{"formula": "hydrogen trititanate", "sg": "C2/m, No. 12", "case": "lattice parameters and atomic positions from r2SCAN+rVV10", "xc": "HSE06 with spin-orbit coupling", "calculated Eg (direct) [eV]": 4.83, "experiment": "Ti3O5(OH)2 (layered trititanate, C2/m): band gap = 3.65 eV (nanostructure, UV-vis diffuse reflectance)"}
{"formula": "γ'-MoBi₂O₆", "xc": "DFT (r2SCAN)", "calculated Eg (direct) [eV]": 2.90}